Sr2Zn3Si (Fmmm, No. 69) by r2SCAN meta-GGA → cell volume per atom 24.4 Å3/atom
ZnNi9O10 (P-1) by DFT (HSE06) → bandgap of the HSE06 calculation used as input to G0W0 4.09 eV
perovskite strontium chromite by r2SCAN meta-GGA → mass per unit volume 5.63 g cm⁻³, E_compound − E_competing phases 23 meV per atom, energy of cohesion 5.44 eV atom⁻¹, DOS(EF) 0.45 per eV per atom
Sb2C4O5F12 (C2/c, No. 15), (021)-oriented surface by r2SCAN+D4 → γ_surf 0.09 J m-2
C2H6Se2 (Fdd2, No. 43) by evGW0 from r2SCAN → lowest direct quasiparticle bandgap at the evGW₀ level 4.74 eV
Al5C3N (P63/mmc) by r2SCAN meta-GGA → E_form -0.49 eV atom⁻¹
antiperovskite Co3CuN, (111)-oriented surface by r2SCAN meta-GGA → work function 5.29 eV
cubic LaAlO3 (Pm-3m) by HSE06 hybrid DFT → cell volume per atom 10.8 Å3/atom; vs experiment: volume 11.08 Å³/atom (diffraction)
ScP5 (P21/m) by r2SCAN+rVV10 → mass per unit volume 2.99 g cm⁻³, E_compound − E_competing phases 25 meV per atom, energy of cohesion 4.20 eV atom⁻¹
barium hexafluorostannate (R-3, No. 148) by the RPA on formation and cohesion (on r2SCAN's orbitals) (remark: from white Sn) → random-phase-approximation (RPA) formation energy -3.30 eV atom⁻¹
Ba3P14 (P21/c, No. 14) by diffusion Monte Carlo on cohesion (with LDA's fixed nodes, against r2SCAN) → cohesive energy correction ΔE_coh from diffusion quantum Monte Carlo -0.11 eV atom⁻¹
Nd5Ru2O12 (C2/m, No. 12) by r2SCAN meta-GGA (remark: 4f moments left out) → maximum magnetic moment on an individual atom 1.34 μB, μ_0M_s 0.00 T, energy gain of the FM state over the most stable alternative spin configuration -21 meV per magnetic atom
arsenopyrite iron arsenic sulfide, (100)-oriented surface, spin polarization neglected by r2SCAN meta-GGA → ionization potential (IP) 5.12 eV
La2CoSi (R3m) by r2SCAN meta-GGA → theoretical band gap 0.00 eV
ordered Hf0.25Zr0.75C (Pm-3m, No. 221) by r2SCAN meta-GGA → modulus of rigidity (G) 177 GPa, tensile modulus 425 GPa
Sr2TiRuO6 (P4/mmm, No. 123) by r2SCAN meta-GGA → K0 192 GPa
rutile germanium dioxide (P42/mnm, No. 136), spin polarization neglected by r2SCAN meta-GGA → E_form -1.77 eV atom⁻¹; vs experiment: GeO2 (P42/mnm): formation enthalpy -580.1 kJ/mol (298.15 K)
CdGaSbTe (Pmn21, No. 31) by HSE06 hybrid DFT → E_form -0.39 eV atom⁻¹
rock-salt KBr (Fm-3m) by r2SCAN+rVV10 → K0 18 GPa; vs experiment: bulk modulus 15.2 GPa (295 K, average of room-temperature measurements in Landolt-Börnstein)
Hf3PbC2 (P63/mmc, No. 194) by r2SCAN meta-GGA → cell volume per atom 16.1 Å3/atom
Ca2BiMnO6 (P21/c, No. 14), (100)-oriented surface by r2SCAN meta-GGA → γ_surf 0.72 J m-2
cubic sodium tetraselenophosphate by AFQMC on the volume (with the RPA's size correction) → B_AFQMC 25.7 GPa, AFQMC atomic volume 24.06 Å3/atom, volume correction ΔV/V from AFQMC 1.3 %
MnNi2 (I41/amd, No. 141) by r2SCAN meta-GGA → μ_0M (r2SCAN) 1.66 T
Re2Co3Al (Cmmm, No. 65) by r2SCAN meta-GGA → E_form -0.06 eV atom⁻¹
AlPSe4 (I222, No. 23) by HSE06 hybrid DFT → magnetization M 0.00 μ_B/atom
KSbO3-type Bi3Ir3O11, (110)-oriented surface by r2SCAN meta-GGA → γ_surf 1.25 J m-2
sulvanite Cu3NbS4 (P-43m), (100) surface by r2SCAN+rVV10 (remark: may be polar) → γ_surf 0.84 J m-2
Fe2NiB (I-4, No. 82) by r2SCAN meta-GGA → magnetization M 1.39 μ_B/atom
Rb2AsCl5 (P21/c, No. 14), (010)-oriented surface by r2SCAN+rVV10 → γ_surf 0.19 J m-2
Ba2VO4 (P21/c, No. 14) by r2SCAN+U → theoretical lowest direct bandgap 1.17 eV
Ca3BN3 (P4/mmm, No. 123) by derived from diffusion Monte Carlo on cohesion (with LDA's fixed nodes) and from the RPA on formation and cohesion (on r2SCAN's orbitals) → cohesive-energy deficit in the random-phase approximation (RPA) 0.26 eV atom⁻¹
NaP4N7 (C2/c), ion: Na, by: vacancy, directions: 1 by a learned potential (on structures that it relaxed and DFT didn't) → MLIP migration energy for vacancy-mediated Na diffusion along the most favorable pathway 2.55 eV